{"formula": "V", "sg": "Pm-3n", "xc": "DFT (LDA)", "average DOS within approximately ±0.2 eV of the Fermi level [states/eV per atom]": 1.462}
{"formula": "MgScSn6", "sg": "P4/mmm", "xc": "DFT-PBEsol", "remark": "doubtful", "average DOS within approximately ±0.2 eV of the Fermi level [states/eV per atom]": 0.448}
{"formula": "Mo3CrN4", "sg": "R-3m", "xc": "DFT-PBEsol", "spin polarization P close to the Fermi level [%]": 28.81}
{"formula": "Sr5Pd", "sg": "P4/mmm", "xc": "DFT-PBEsol", "enthalpy of formation [eV per atom]": -0.2}
{"formula": "MgSiN2", "sg": "Cm", "case": "using the MgGeN2 cell parameters", "xc": "DFT-PBEsol", "bulk modulus B_0 [GPa]": 113, "experiment": "unstrained MgSiN2 (Pna21): bulk modulus 184 GPa (powder)"}
{"formula": "LaCo12B6", "sg": "R-3m", "xc": "SCAN+rVV10", "average DOS within approximately ±0.4 eV of the Fermi level [states/eV per atom]": 0.649, "spin polarization P close to the Fermi level [%]": -30.86, "max. atomic spin moment m_s [Bohr magnetons]": 1.257, "experiment": "ordered moment 0.55 μB (for Co, 2 K, 18g site, conical structure, neutron diffraction)"}
{"formula": "SrCd2Br6", "sg": "C2/m", "xc": "DFT-HSE06", "computed band gap [eV]": 3.7}
{"formula": "wurtzite-derived Zn2PN3", "case": "uniaxial strain ∥ [100]: +2.4%, transverse dimensions constant", "xc": "DFT-PBEsol", "hole eff. mass (directional harmonic avg.) [m_e]": 0.846, "ΔE vs. the undeformed cell [meV per atom]": 5.914, "uniaxial tensile stress (negative in compression) [GPa]": 7.658}
{"formula": "RbNa2AgO2", "sg": "I4/mmm", "xc": "DFT-r2SCAN", "enthalpy of formation [eV per atom]": -1.1}
{"formula": "Mg2Zn2SiGeO8", "sg": "Cm", "case": "at 12 GPa", "xc": "DFT-PBEsol", "distance from Mg to its farthest first-shell neighbor [Å]": 2.146, "change in cell volume [%]": -12.63}
{"formula": "L12 TiCo3", "sg": "Pm-3m", "case": "+2.4% uniaxial strain along [111], other dimensions held", "xc": "DFT-PBEsol", "Fermi velocity averaged over the Fermi surface [10⁵ m/s]": 2.389, "max. atomic spin moment m_s [Bohr magnetons]": 1.135, "ΔE vs. the undeformed cell [meV per atom]": 7.456}
{"formula": "Hf4Ni3Zn", "sg": "P4/mmm", "xc": "DFT (LDA)", "average DOS within approximately ±0.2 eV of the Fermi level [states/eV per atom]": 0.805}
{"formula": "Ta2V2Cr7WMo4", "sg": "I-42m", "xc": "DFT-PBEsol", "mean atomic volume [Å³/atom]": 14}
{"formula": "Fe2B", "sg": "I4/mcm", "case": "(001) plane strained biaxially by -1.2%", "xc": "DFT-PBEsol", "average DOS within approximately ±0.2 eV of the Fermi level [states/eV per atom]": 0.842, "spin polarization P close to the Fermi level [%]": -11.11, "max. atomic spin moment m_s [Bohr magnetons]": 1.633, "E_MCA (positive: easy axis, negative: easy plane) [meV per atom]": 0.062, "MAE per unit volume (positive for easy-axis anisotropy) [MJ/m³]": 1.169, "m_L (most magnetic element) [Bohr magnetons]": 0.037, "experiment": "unstrained Fe2B (I4/mcm): magnetic anisotropy constant 0.43 MJ/m³ (magnitude only); unstrained Fe2B (tetragonal CuAl2-type, I4/mcm): ordered moment 1.9 μB (for Fe)"}
{"formula": "Hf3Pd2Al3", "sg": "P-62m", "case": "uniaxial strain ∥ [1-100]: -3%", "xc": "DFT-r2SCAN", "average DOS within approximately ±0.2 eV of the Fermi level [states/eV per atom]": 0.509}
{"formula": "ordered In0.25Al0.75P0.625As0.375", "sg": "P3m1", "xc": "PET-OMAD-S (machine-learned potential)", "elastic tensor component C44 [GPa]": 29.64, "Poisson's ratio (Hill)": 0.293, "empirical-model Hv [GPa]": 5.252, "longitudinal sound velocity v_l (polycrystalline) [km s⁻¹]": 5.779, "S-wave velocity of the polycrystalline material [km s⁻¹]": 3.129, "θ_D^el [K]": 368.1}